First-principles data

CHGNet 0.3.0 (machine-learned potential) run on beta-Si₃N₄, -1% uniaxial strain parallel to [11̄00] finished: volume = 11 Å³/atom; vs measured: unstrained Si3N4 (P63/m): volume = 10.40 Å³/atom (295 K, diffraction)